Calculations on CuIn9Ni5 [P31m] with PET-OMat-S (machine-learned potential) yield an incompressibility of 87 GPa. Calculations on Pt3Cu4 [R3m] with DFT (PBEsol) yield a density of states N(E) averaged over approximately EF ± 0.2 eV of 0.502 states/eV per atom. Calculations on Fe5GaGeMn [Amm2] (uniaxial strain ∥ [010]: +1.5%) with PBEsol+DMFT yield a largest persistent d-electron local moment in the paramagnet of 2.259 μB and a largest instantaneous d-shell magnetic moment of 2.813 μB. Calculations on Ca3OSi [Imma] with DFT (PBEsol) yield a mean atomic volume of 20 Å^3/atom. When Ca3OSi (Pnma) is measured, the volume is 20.98 Å³/atom (diffraction). With r2SCAN+rVV10, we obtain for Ag4Au2Mn2Pd3 [C2/m] (alternating spin-up and spin-down (001) planes) a calculated energy band gap of 0.0 eV. Calculations on SnPtSe4 [C2/m] with rev-vdW-DF2 yield a mean atomic volume of 24 Å^3/atom. With SevenNet-0 (machine-learned potential), we obtain for BaO8Se2Sr [P-3m1] a lowest ω_opt(Γ) (< 0 if imaginary) of -41.19 cm-1. Calculations on Cu4O6SnZr [Cm] with DFT (PBEsol) yield a mean atomic volume of 12 Å^3/atom. Calculations on Rb2I3BrF2 [Pmm2] with PET-MAD-S 1.6+D3(BJ) (machine-learned potential) yield a mean atomic volume of 33 Å^3/atom. With DFT (r2SCAN), we obtain for WC [P213] a mean atomic volume of 11 Å^3/atom. In experiments on WC (P-6m2), the volume is 10.32 Å³/atom (diffraction). With DFT-LDA, we obtain for Ni3Ta2 [P4/nmm] a density of states N(E) averaged over approximately EF ± 0.2 eV of 0.494 states/eV per atom. Calculations on Ti2CoMg [F-43m] with PBEsol+SOC yield a magnetic moment per atom of 0.3 Bohr magnetons per atom. With DFT (PBEsol), we obtain for Ag3Au3CuIn3 [P3m1] (same cell size and shape as CuNi3Au3In3) a density of states N(E) averaged over approximately EF ± 0.2 eV of 0.317 states/eV per atom. With SCAN, we obtain for C2NSi3W6 [P2] (ε_biax = +1% in the (001) plane, all other strains zero) a density of states N(E) averaged over approximately EF ± 0.4 eV of 0.440 states/eV per atom. With r2SCAN+rVV10, we obtain for MnCdS2 [P-4m2] (remark: not the ground state; doubtful) a directional harmonic mean hole mass ⟨1/mh*⟩⁻¹ of 0.828 m₀. Calculations on Al6Se3S2 [R-3m] with PET-OMat-S (machine-learned potential) yield a mean atomic volume of 21 Å^3/atom. With hybrid DFT (HSE06), we obtain for As3PSi4Ta2V2 [I4mm] a mean atomic volume of 15 Å^3/atom. With DFT (PBEsol), we obtain for AlBiF6 [R-3] a conduction-band effective mass of 0.96 m₀. Calculations on CoSiTi [Pnma] (at 8 GPa) with DFT (r2SCAN) yield a cell length a of 6.012 angstrom, a cell length b of 3.645 angstrom, a unit-cell parameter c of 6.751 angstrom, a mass density of 6.056 g/cm³, a mean nearest-neighbour (NN) spacing of 2.350 angstrom and a shortest Si–X distance (X in the first shell) of 2.241 angstrom. Experiment gives CoSiTi (Pnma) a = 6.1 Å (powder, Guinier X-ray diffraction, on the paper's own axes). With DFT (PBEsol), we obtain for Cs3I2ORb [Immm] (+2% (001) biaxial strain) a ΔE vs. the undeformed cell of 2.575 meV atom⁻¹ and an average in-plane stress (tensile positive) of 0.464 GPa. With DFT-LDA, we obtain for SnGeCSi5 [P222] (+3% uniaxial strain along [001]) a calculated energy band gap of 0.0 eV. With HSE12s, we obtain for MnWZr10 [P-1] a density of states N(E) averaged over approximately EF ± 0.4 eV of 0.987 states/eV per atom. Calculations on Ge2NaS4Y [P2/m] with hybrid DFT (HSE06) yield an average Ge-site bond length (6 nearest neighbors) of 2.741 angstrom. With DFT (r2SCAN), we obtain for CoSi2Zr2 [C2/m] a cell length a of 9.912 angstrom, a cell length b of 3.871 angstrom, a unit-cell parameter c of 9.440 angstrom, a mass density of 6.219 g/cm³, a mean nearest-neighbour (NN) spacing of 2.464 angstrom and a lattice angle β of the conventional cell of 118.7 degrees.